Calculations on rhombohedral CaMgAu₂ (R3̄m) with r2SCAN meta-GGA yield a cell volume per atom of 22.1 A^3/atom.
Calculations on orthorhombic BaAu₂GeS₂Se₂ (P2₁2₁2) with GGA-PBEsol yield a cell volume per atom of 25.5 A^3/atom.
With GGA-PBEsol, we obtain for monoclinic Sc₈Au₆InSn (C2/m) a cell volume per atom of 19.6 A^3/atom.
Calculations on rhombohedral Pt₆S₇O (R32) with GGA-PBEsol yield a cell volume per atom of 18.3 A^3/atom.
With r2SCAN meta-GGA, we obtain for Zr2CrWTa4C8 (P-1) a cell volume per atom of 11.3 A^3/atom.
Calculations on monoclinic TiMo₂S₆ (Cm) with rVV10 yield a cell volume per atom of 18.7 A^3/atom.
Calculations on cubic Mg₄Zr₄Cu₃AgIn₄ (P4̄3m) with GGA-PBEsol yield a cell volume per atom of 18.9 A^3/atom.
With PET-OMAD-S (machine-learned potential), we obtain for tetragonal Ta₂NbSi₂ (P4/mbm) a cell volume per atom of 15.5 A^3/atom.
With r2SCAN+rVV10, we obtain for monoclinic Hf₈Co₄Sn₃Sb (Cm) a cell volume per atom of 19.2 A^3/atom.
With GGA-PBEsol, we obtain for tetragonal NiAl₂B₂ (P4/mbm) a cell volume per atom of 9.6 A^3/atom.
With vdW-DF2, we obtain for TaNbNi2 (Imma) a cell volume per atom of 15.5 A^3/atom.
Calculations on orthorhombic Mg₂RhIn (Cmcm) with r2SCAN meta-GGA yield a cell volume per atom of 17.6 A^3/atom.
With PET-OMAD-S (machine-learned potential), we obtain for Zr4Ru (R-3m) a cell volume per atom of 19.8 A^3/atom.
With DFT-LDA, we obtain for cubic NbMnNiGa (F4̄3m) a cell volume per atom of 12.6 A^3/atom.
Calculations on rhombohedral FeCo₃N (R3̄m) with GGA-PBEsol yield a cell volume per atom of 10.0 A^3/atom.
With MACE-MPA-0 (machine-learned potential), we obtain for orthorhombic LaPdSi (Fdd2) a cell volume per atom of 22.7 A^3/atom.
Calculations on orthorhombic BaLaNO (Pca2₁) with GGA-PBEsol yield a cell volume per atom of 22.9 A^3/atom.
With MACE-MPA-0 (machine-learned potential), we obtain for Rh2NiSe6 (P-1) a cell volume per atom of 19.4 A^3/atom.
With EAM (force field), we obtain for orthorhombic FePtCu (Imm2) a cell volume per atom of 12.1 A^3/atom.
With SevenNet-l3i5 (machine-learned potential), we obtain for cubic Sr₂TiSnO₆ (Fm3̄m) a cell volume per atom of 13.1 A^3/atom.
Calculations on tetragonal CuBO₂ (I4̄2d) with SevenNet-0+D3(BJ) (machine-learned potential) yield a cell volume per atom of 8.2 A^3/atom.
With GGA-PBEsol, we obtain for tetragonal Cs₄SrCaMg₂Bi₄ (I4̄2m) a cell volume per atom of 41.5 A^3/atom.
Calculations on MgAgF4 (P21/c) with DFT-LDA yield a cell volume per atom of 11.4 A^3/atom.
Calculations on orthorhombic perovskite MgTiO₃ with r2SCAN meta-GGA yield a cell volume per atom of 9.8 A^3/atom. When MgTiO3 (R-3) is measured, the volume is 10.25 Å³/atom (diffraction).